First-principles data

[r2SCAN+rVV10] PrAlO3 (space group R-3c): average volume per atom = 10.7 Å3/atom; vs lab value: volume 10.78 Å³/atom (diffraction)
[r²SCAN] orthorhombic Sc4As3Se (space group No. 65): average volume per atom = 20.4 Å3/atom
[r²SCAN] thiospinel CuTi2S4: average volume per atom = 17.8 Å3/atom; vs lab value: volume 17.89 Å³/atom (293 K, diffraction)
[r2SCAN+rVV10] orthorhombic SrYAgS3 (space group No. 63): average volume per atom = 22.7 Å3/atom
[r2SCAN+U] tetragonal LiNiVO4 (lithium nickel vanadate) (space group No. 95): average volume per atom = 9.8 Å3/atom
[r²SCAN] MgTi3N (space group Pm-3m): average volume per atom = 14.6 Å3/atom
[PBE0] orthorhombic perovskite neodymium scandium oxide: average volume per atom = 12.9 Å3/atom; vs lab value: volume 12.91 Å³/atom (diffraction)
[r2SCAN+rVV10] monoclinic CuZnGaSe3 (space group No. 8): average volume per atom = 21.9 Å3/atom
[r2SCAN+rVV10] Ta8Co (space group I4/mmm): average volume per atom = 17.1 Å3/atom
[r²SCAN] orthorhombic W2BeB (space group No. 38): average volume per atom = 10.8 Å3/atom
[r2SCAN+rVV10] B2 LiMg: average volume per atom = 20.1 Å3/atom
[r2SCAN+U] trigonal Bi2NiO6 (space group No. 162): average volume per atom = 12.6 Å3/atom
[PBEsol] rhombohedral InGeTe3 (space group No. 148): average volume per atom = 30.9 Å3/atom
[r2SCAN+rVV10] orthorhombic Pr4O4(PO4)Cl (space group No. 31): average volume per atom = 15.9 Å3/atom; vs lab value: volume 15.92 Å³/atom (293 K, diffraction)
[r²SCAN] PbRhTe (space group P21/c): average volume per atom = 23.9 Å3/atom
[r2SCAN+rVV10] MgTiF6 (space group R-3): average volume per atom = 12.3 Å3/atom
[HSE06] triclinic Au4Mo5O17 (space group No. 2), spin polarisation off: average volume per atom = 16.5 Å3/atom
[r²SCAN] cubic Bi3Ru3O11 (space group No. 201): average volume per atom = 11.9 Å3/atom; vs lab value: volume 11.84 Å³/atom (diffraction)
[r2SCAN+rVV10] cubic PtCdBi (space group No. 216): average volume per atom = 23.1 Å3/atom
[HSE06] hexagonal Al3BC3 (space group No. 194): average volume per atom = 11.3 Å3/atom
[r²SCAN] Sc6O (space group P-31m): average volume per atom = 20.9 Å3/atom
[r²SCAN] orthorhombic YSn2 (space group No. 65): average volume per atom = 27.6 Å3/atom
[r²SCAN] hexagonal ordered Hf0.5Ti0.5B2 (space group No. 191): average volume per atom = 9.2 Å3/atom
[r2SCAN+rVV10] tetragonal KPd2As2 (space group No. 139): average volume per atom = 20.0 Å3/atom